Li$_{4}$InGe in #187 by revTPSS => electronic density of states near the Fermi level (within about 0.2 eV) 0.319 states/eV per atom
hcp V in P63/mmc by revTPSS => V/N 13.4 Å^3/atom; vs measured: V (Im-3m): volume 13.88 Å³/atom (diffraction)
In$_{2}$AlGaS$_{6}$ in #146 by PBEsol => mass per unit volume 4.376 g/cc, mean nearest-neighbour distance 2.444 Å, a-axis length 6.340 Å, lattice parameter c 16.97 Å, mean first-shell distance ⟨R⟩ for the S site 2.480 Å
Sn2OF2 in C2/m by rev-vdW-DF2 => minimum first-shell coordination distance d$_{min}$ of O 2.079 Å, longest O–X distance (X = first-shell neighbor) 2.126 Å
CsW$_{2}$N$_{6}$ in #227, pressure: 2.5 GPa by PW91 => calculated E$_{g}$ 0.00 eV
orthorhombic La$_{2}$Ti$_{2}$O$_{7}$ in #36, +3.6% shear deformation between [010] and [100] by HSE06 => calculated E$_{g}$ 4.45 eV; vs measured: unstrained La2Ti2O7 (monoclinic perovskite, P21): band gap 3.8 eV
Ir in #194 by r2SCAN+rVV10 => electronic density of states near the Fermi level (within about 0.2 eV) 0.980 states/eV per atom, avg. Fermi velocity v$_{F}$ 5.852 10⁵ m/s
wurtzite GaN, biaxial ε$_{∥}$ = +2%, (0001) plane by PBE => out-of-plane strain ε$_{⊥}$ for the (0001) orientation -0.887 %
GeBiSbS$_{4}$, atomically thin sheet, under an in-plane biaxial strain of +0.5% by PBEsol (remark: doubtful) => valence band maximum below the vacuum level 5.79 eV
t-Te by r2SCAN => B$_{0}$ 17 GPa; vs measured: bulk modulus 23.3 GPa (298 K)
PbBr$_{2}$, atomically thin sheet by LDA => effective mass of electrons 0.29 m₀
Ti$_{6}$AlSiC$_{4}$ in #187, biaxial ε$_{∥}$ = +3%, (0001) plane by optB88-vdW => calculated E$_{g}$ 0.00 eV
Bi$_{5}$Sb$_{3}$S$_{12}$ in #6 by PBEsol => V/N 24.0 Å^3/atom
TaVC$_{2}$ in #187 by PET-OMat-S (machine-learned potential) (remark: without LO-TO splitting) => ω$_{max}$(Γ) 724 1/cm
TiMoGe$_{4}$ in #13, constrained to the TiMoSi$_{4}$ lattice by BLYP => electronic density of states near the Fermi level (within about 0.4 eV) 0.460 states/eV per atom
WO$_{3}$ in #113 by PBEsol => V/N 14.0 Å^3/atom; vs measured: WO3 (P21/c): volume 13.22 Å³/atom (diffraction)
Si$_{2}$CGe in #122, biaxial ε$_{∥}$ = +2%, (001) plane by r2SCAN => effective mass of electrons 0.27 m₀
Mn$_{4}$Bi$_{3}$As in #187 by PBE => DOS at the Fermi level 0.473 states/eV per atom, spin polarization near E$_{F}$ 5.41 %, highest spin moment of any atom 3.409 μB
FeAgSnSb in #31 by LDA => electronic density of states near the Fermi level (within about 0.2 eV) 0.859 states/eV per atom, spin polarization near E$_{F}$ -42.81 %, highest spin moment of any atom 2.154 μB
wurtzite AlN, -0.8% [0001] uniaxial strain by PBE => V/N 10.7 Å^3/atom; vs measured: unstrained AlN (P63mc): volume 10.43 Å³/atom (diffraction)
cubic Sr$_{2}$NiWO$_{6}$ in #225, biaxial ε$_{∥}$ = -0.8%, (111) plane by MACE-MPA-0 (machine-learned potential) => E$_{strain}$ 1.483 meV/atom, mean in-plane stress σ$_{∥}$ (positive = tensile) -2.356 GPa
Au$_{3}$Ag$_{3}$Sn$_{2}$ in #25, pressure: 10 GPa by PBEsol => longest Sn–X distance (X = first-shell neighbor) 2.973 Å, ΔV/V -7.453 %
Ba$_{2}$VRuO$_{6}$ in #123, +2.4% shear deformation between [100] and [001] by r2SCAN => electronic density of states near the Fermi level (within about 0.2 eV) 0.242 states/eV per atom, highest spin moment of any atom 1.069 μB
Sr$_{3}$ZrTi$_{2}$O$_{9}$ in #164, +0.75% shear deformation between [11$\bar{2}$0] and [0001] by optB88-vdW => hole eff. mass (directional harmonic avg.) 1.207 m₀